Computed values

Formula	Symmetry	Case	observed	Method	Remark	Result
2H-SiC	P63mc	started as wurtzite	-	LAK	doubtful: it includes the strain energy of another functional's geometry	relative energy vs. the R3m polymorph 4.25 meV/atom
ZrWMo	Imma	+0.5% biaxial strain in the (001) plane	-	EAM (force field)	-	strain energy per atom 1.003 meV/atom; average in-plane normal stress (+ tensile, − compressive) 1.737 GPa
CoMn	Pm-3m	-	-	DFT (PBEsol)	-	computed energy gap 0.00 eV
Mg2TiB6	C2/m	-	-	DFT (PBE)	-	mean density of states in a window of roughly ±0.2 eV centred on EF 0.238 states/eV per atom
SnGeSeTe	Pm	+5.4% shear deformation between [100] and [010]	-	GLLB-SC	-	hole effective mass mh* harmonically averaged over directions 0.496 m0
CoAgCu2	P2/m	-	-	PET-OMat-S (machine-learned potential)	-	arithmetic mean of the Voigt and Reuss shear moduli 47.25 GPa; Young's modulus (Voigt–Reuss–Hill average) 126.5 GPa; Poisson's ratio (Hill) 0.339; aggregate compressional wave velocity VP 4.574 km s⁻¹; shear sound speed (polycrystalline) 2.258 km s⁻¹; elastic-constant Debye temperature TD 319.6 K
AlNbO4	Cmmm	-	-	DFT (PBE)	-	effective mass of electrons 0.85 m0
ScGa3N4	P-6m2	-	-	DFT (PBE)	-	lattice parameter a 3.477 Å; lattice parameter c 9.128 Å; density 5.389 g/cm^3; average nearest-neighbor distance 2.008 Å; shortest N–neighbor distance in the first coordination shell 2.007 Å; maximum first-shell N–neighbour separation r_max 2.332 Å
AlInSiGeO7	P1	-	-	MACE-MPA-0 (machine-learned potential)	without LO-TO splitting	highest Γ-point phonon frequency 1005 1/cm
CaLa2Se4	I-42d	-	-	r2SCAN meta-GGA	-	effective mass of electrons 0.64 m0
Hg6PSb	P-6m2	-	-	PBE+D3(BJ)	-	E_f 0.28 eV/atom
D022 TiAl3	I4/mmm	at 4.5 GPa	-	EAM (force field)	doubtful: it relaxed to a cell whose proportions differ from the given one's by over 8%; without LO-TO splitting	highest Γ-point phonon frequency 418 1/cm
anatase TiO2	I41/amd	biaxially strained by -1% in the (100) plane	unstrained TiO2 (anatase, I41/amd): highest zone-centre phonon 639 cm⁻¹ (powder, Raman)	Buckingham (force field)	without LO-TO splitting	highest Γ-point phonon frequency 873 1/cm
Bi2O2Se	I4/mmm	+3% shear strain between [100] and [001]	-	DFT (PBE)	-	strain energy per atom 0.556 meV/atom; shear stress component 0.342 GPa
SiSn	P3m1	-	-	GLLB-SC	-	computed Eg^dir 0.816 eV
Hf2ZrAl	Pmm2	biaxially strained by -0.8% in the (010) plane	-	DFT (PBE)	-	mean density of states in a window of roughly ±0.2 eV centred on EF 0.872 states/eV per atom; Fermi velocity averaged over the Fermi surface 2.637 10⁵ m/s; strain energy per atom 1.440 meV/atom; average in-plane normal stress (+ tensile, − compressive) -1.386 GPa
CsMoF3	Pm-3m	-	-	CHGNet 0.3.0 (machine-learned potential)	-	arithmetic mean of the Voigt and Reuss shear moduli 20.14 GPa; Young's modulus (Voigt–Reuss–Hill average) 55.17 GPa; single-crystal elastic constant C11 95.14 GPa; single-crystal elastic constant C12 58.13 GPa; single-crystal elastic constant C44 21.31 GPa; Poisson's ratio (Hill) 0.369
Ni5AuZn6	Pmmm	-	-	PET-OMat-S (machine-learned potential)	-	bulk modulus B 142 GPa
Al4Te2SeS	P3m1	-	-	PET-OMAD-S+D3(BJ) (machine-learned potential)	-	arithmetic mean of the Voigt and Reuss shear moduli 19.85 GPa; Young's modulus (Voigt–Reuss–Hill average) 50.04 GPa; single-crystal elastic constant C11 86.07 GPa; single-crystal elastic constant C12 24.95 GPa; single-crystal elastic constant C13 16.08 GPa; single-crystal elastic constant C33 45.27 GPa
spinel Y2CdS4	-	at a pressure of 0.5 GPa	-	r2SCAN+D3(BJ)-ATM	-	computed energy gap 1.56 eV
Ni4Hg3Sn3	P2/m	-0.75% biaxial strain in the (001) plane	-	DFT (PBE)	-	maximum first-shell Ni–neighbour separation r_max 3.005 Å; out-of-plane strain normal to (001) 0.916 %
Rb2CuSbCl6	P-3m1	-	-	DFT (PBEsol)	doubtful	hole effective mass mh* harmonically averaged over directions 4.128 m0
W2TeO9	Cmmm	-	-	PET-MAD-S 1.6 (machine-learned potential)	-	lowest zone-center optical phonon frequency (negative if imaginary) -248.7 1/cm
Ba3Ru2O7	I4/mmm	+2% uniaxial strain parallel to [001]	-	DFT (PBEsol)	doubtful	lattice parameter a 3.928 Å; density 7.187 g/cm^3; shortest O–neighbor distance in the first coordination shell 1.964 Å; maximum first-shell O–neighbour separation r_max 2.083 Å; mean transverse normal strain -0.536 %